When CoPt8 (space group I4/mmm) (-0.75% biaxial strain in the (001) plane) is calculated with DFT (LDA), the magnetic moment per atom is 0.43 μB/atom.
When monoclinic I6 Sr2 Zn1 (space group C2/m) is calculated with DFT (LDA) (remark: doubtful: it includes the strain energy of another functional's geometry), the ΔHf is -1.62 eV per atom.
When In4Al4NAs7 (space group R3m) is calculated with PET-MAD-S 1.6 (machine-learned potential), the B0 is 67 GPa.
In experiments on unstrained Si (4-layer polytype, P63/mmc), the highest zone-centre phonon is 516 cm⁻¹ (powder, Raman at room temperature). When hexagonal diamond Si (space group P63/mmc) (+1% uniaxial strain along [0001]) is calculated with WC (remark: without LO-TO splitting), the highest Γ-point phonon frequency is 508 cm^-1.
Measurements on unstrained Ca1 F6 Mn1 (LiSbF6 type, R-3) find a = 5.21, c = 14.13 Å. When rhombohedral Ca1 F6 Mn1 (space group R-3) (under uniaxial strain of -4.5% in the [0001] direction) is calculated with DFT-HSE06 (remark: doubtful: two programs disagree under PBEsol), the unit-cell edge length a is 5.679 Å and the unit-cell edge length c is 13.43 Å.
We ran MS2 on cubic Ag3 Co4 Si4 (space group I-43m) and found that its ΔHf is 0.05 eV per atom.
We ran DFT-PBEsol on monoclinic Al2 O7 Si2 (space group C2/m) and found that its harmonic mean of the directional hole effective masses is 1.930 m_e, its isotropic shear modulus μ (Hill approximation) is 82.13 GPa, its polycrystalline Young's modulus (Hill) is 216.9 GPa, its ν (Hill average) is 0.320 and its longitudinal wave speed cL in a polycrystal is 9.530 km/s.
When tetragonal Sc1 Si1 Y1 (space group P4/nmm) is calculated with DFT-PBEsol, the minimum optical phonon frequency ω_min at the Γ point (imaginary modes negative) is 110.1 cm^-1, the phonon-limited basal-plane resistivity at 300 K is 87.29 micro-ohm cm, the e-ph resistivity at 300 K (I ∥ c) is 77.81 micro-ohm cm, the dimensionless electron–phonon coupling λel-ph is 0.362 and the electronic mean free path at T = 300 K is 2.527 nm.
When tetragonal Ag1 La1 Si1 (space group I41md) is calculated with PET-OMAD-S (machine-learned potential), the ΔHf is -0.56 eV per atom.
When trigonal Li6 O1 Te2 (space group P-3m1) is calculated with r2SCAN+D3(BJ)-ATM, the calculated band-gap energy is 2.08 eV.
When cubic Ba2 Ga1 Nb1 O6 (space group Fm-3m) is calculated with DFT-PBEsol (remark: doubtful), the harmonic mean of the directional hole effective masses is 1.278 m_e.
When monoclinic O1 Rb2 Se2 Zn2 (space group C2/m) (under uniaxial strain of +2% in the [100] direction) is calculated with DFT-r2SCAN, the volume is 24.3 Å³ per atom.